CuAu-ordered Ga₂PAs | DFT-PBEsol | volume 22 Å³ per atom
H₂O (P4₂nm) | r²SCAN+D3(BJ) | lattice constant c 3.158 angstrom | density 1.689 g/cm^3 | mean nearest-neighbour distance 0.984 angstrom | distance from hydrogen to the closest atom in its first coordination shell 0.984 angstrom | largest H–ligand distance in the first coordination shell 0.984 angstrom; vs measured: H2O (ice, P63/mmc): density = 921 kg/m³ (273 K)
BaSrHf2O6 (P4/mmm), +2% uniaxial strain along [110] | rev-vdW-DF2 (remark: doubtful: the cells may differ in a second way, such as a distortion that only some of them made, so their differences needn't come from the stated change) | theoretical VBM–CBM gap 3.5 eV
GeSSe (P3m1) | PBE+D3(BJ) | volume 21 Å³ per atom
Ti2NbN2 (R3m) | PET-OMAD-S (machine-learned potential) | second-order elastic constant C44 76.67 GPa | Voigt-Reuss-Hill Poisson ratio ν_VRH 0.318 | longitudinal acoustic velocity (polycrystalline average) 7.304 km s⁻¹ | speed of sound (shear waves, polycrystal) 3.771 km s⁻¹ | θD^el 560.1 K
SnSTe (F4̄3m), constrained to the MoSTe lattice | CHGNet 0.3.0 (machine-learned potential) | arithmetic mean of the Voigt and Reuss shear moduli 4.29 GPa | E_VRH 12.73 GPa | second-order elastic constant C11 143.2 GPa | second-order elastic constant C12 133.5 GPa | second-order elastic constant C44 3.93 GPa | Voigt-Reuss-Hill Poisson ratio ν_VRH 0.484
Li₃Au (Fm3̄m) | PET-MAD-S 1.6 (machine-learned potential) | volume 15 Å³ per atom; vs measured: volume = 15.64 Å³/atom (diffraction)
Na2S (Pnma) | DFT-PBEsol | structural energy difference relative to the Fm3̄m form 29.69 meV atom⁻¹
alpha-quartz SiO₂ | DFT-r2SCAN | volume 13 Å³ per atom; vs measured: volume = 12.55 Å³/atom (diffraction)
Zr₃CN (R3̄) | DFT-r2SCAN | ΔEf -1.2 eV per atom
Mn3ZnN (Pm-3m) | DFT-PBE | electronic DOS in a window of about ±0.2 eV centered on the Fermi energy 0.765 states/eV per atom | spin polarization near EF -20.20 % | largest on-site spin moment 1.356 μB; vs measured: ordered moment = 0.617 μB (cubic, for Mn, 4.2 K, Mn I site)
LaAgOTe (P3m1) | DFT-PBEsol | theoretical VBM–CBM gap 0.0 eV
famatinite Cu₃SbS₄, -1.5% equibiaxial strain in (100) | DFT (LDA) | electronic DOS in a window of about ±0.2 eV centered on the Fermi energy 0.255 states/eV per atom | strain energy 2.347 meV atom⁻¹ | mean in-plane stress (negative in compression) -1.374 GPa
Al₂Ni (Fm3̄m), constrained to the Al₂Cu lattice | DFT-PBEsol | electronic DOS in a window of about ±0.2 eV centered on the Fermi energy 0.451 states/eV per atom | average Fermi velocity 8.755 10⁵ m/s | largest on-site spin moment 0.000 μB
BeCd₄Se₂Te₃ (Cm), uniaxial strain ε = +2% along [001] | HSE06@PBE | theoretical VBM–CBM gap 1.3 eV
HfVTiO₆ (P3m1), under an applied pressure of 10 GPa | DFT-PBE | electronic DOS in a window of about ±0.2 eV centered on the Fermi energy 0.278 states/eV per atom | spin polarization near EF 100 % | largest on-site spin moment 1.013 μB